DFT results

We ran WC on Ag2NaSb (Fm-3m, cubic) and found that its theoretical bandgap energy is 0.00 eV. We ran PET-OMAD-S (machine-learned potential) on rock-salt barium monosulfide (-1% biaxial strain in the (001) plane) and found that its elastic strain energy is 2.272 meV per atom and its mean in-plane normal stress in the tension-positive convention is -1.170 GPa. We ran GGA-PBEsol on SnZn2O3 (I4/mmm) and found that its density is 6.753 g/cm^3, its average distance from each atom to its closest neighbor is 2.108 Å, its length of lattice vector a is 3.299 Å, its cell length c is 13.44 Å and its average distance from the Sn site to its 6 nearest neighbors is 2.348 Å. When LiF (Fm-3m) (-1% biaxial strain in the (111) plane) is calculated with PBEsol0, the theoretical lowest direct band-gap energy E_dir is 12.23 eV. In the lab, unstrained LiF (NaCl structure, Fm-3m) shows a band gap of 13.6 eV. We ran GGA-PBEsol on wurtzite boron monophosphide and found that its single-crystal elastic constant C13 is 28.32 GPa, its single-crystal elastic constant C33 is 464.4 GPa, its single-crystal elastic constant C44 is 133.7 GPa, its Poisson's ratio νH in the Hill approximation is 0.135, its Vickers hardness (empirical model) is 24.72 GPa and its aggregate compressional wave velocity VP is 11.37 km/s. When BP (F-43m) is measured, the Poisson's ratio is 0.15 (polycrystal, derived from nanoindentation modulus and X-ray bulk modulus). When BP (sphalerite (L.T.), F-43m) is measured, the microindentation hardness is 37 GPa. When MoRuNiAl (P4mm) is calculated with GGA-PBEsol, the single-crystal elastic constant C13 is 191.7 GPa, the single-crystal elastic constant C33 is 291.0 GPa, the single-crystal elastic constant C44 is 149.2 GPa, the isotropically averaged Drude plasma energy is 4.848 eV, the in-plane Drude plasma frequency is 5.363 eV and the ħω_p,c is 3.602 eV. We ran PET-OMAD-S (machine-learned potential) on zinc-blende aluminum monophosphide (+1.6% biaxial strain in the (110) plane) (remark: without LO-TO splitting) and found that its top zone-centre optical mode is 422 cm^-1. In experiments on unstrained AlP (sphalerite, F-43m), the zone-centre TO phonon is 439 cm⁻¹ (298 K). When zinc-blende ZnS (F-43m, cubic) is calculated with LDA, the mean atomic volume is 18.7 Å3/atom. Experiment gives it a volume of 19.78 Å³/atom (diffraction). When VHfGe2 (P4/mmm, tetragonal) is calculated with SevenNet-0 (machine-learned potential) (remark: not the ground state), the single-crystal elastic constant C11 is 149.3 GPa, the single-crystal elastic constant C12 is 157.6 GPa, the single-crystal elastic constant C13 is 12.89 GPa, the single-crystal elastic constant C33 is 309.5 GPa and the single-crystal elastic constant C44 is -13.03 GPa. We ran GGA-PBEsol on δ-SnAu (P6_3/mmc, hexagonal) (+3% biaxial strain in the (11-20) plane, other dimensions held) and found that its λ is 0.541 and its conduction-electron mean free path at 300 K is 9.367 nm. When Ba (Im-3m) (+2.4% uniaxial strain along [111]) is calculated with LDA, the DOS within ~0.2 eV of EF is 1.234 states/eV per atom, the average vF is 3.830 10⁵ m/s, the isotropically averaged Drude plasma energy is 3.429 eV, the in-plane Drude plasma frequency is 3.418 eV, the ħω_p,c is 3.451 eV and the (ρλ)_avg over directions is 21.70 10⁻¹⁶ Ω m². We ran GGA-PBE on SnCuPdSb (P3m1, trigonal) and found that its ΔEf is -0.17 eV/atom.